DFT results

BaAl4Se7 [Pc, no. 7], structure relaxed with r2SCAN+rVV10
functional: B3LYP
calculated energy band gap: 3.84 eV

α-gallium fluoride, r2SCAN-optimized structure
functional: LAK
calculated energy band gap: 6.36 eV
measured: band gap 9.8 eV

Zn2P2S6 (zinc phosphorus trisulfide) [C2/m, no. 12], structure relaxed with r2SCAN+rVV10
functional: r²SCANh
calculated energy band gap: 3.19 eV
measured: optical gap 3.3 eV (taking the gap as direct, at room temperature, from a Tauc plot of absorption, on a single crystal)

cubic sodium tungstate
functional: r²SCANh
calculated energy band gap: 6.67 eV

BaV2O6·H2O [P2_12_12_1, no. 19]
functional: r²SCAN0
calculated energy band gap: 5.97 eV

half-Heusler titanium nickel tin [F-43m, no. 216]
functional: RPBE
calculated energy band gap: 0.45 eV

rhombohedral B4C [R-3m], on the r2SCAN structure
functional: r²SCANh
calculated energy band gap: 2.42 eV
measured: band gap 2.0 eV (icosahedral)

In(OH)3 (indium hydroxide) [R-3, no. 148]
functional: RPBE
calculated energy band gap: 2.77 eV
measured: In(OH)3 (Im-3): band gap 5.15 eV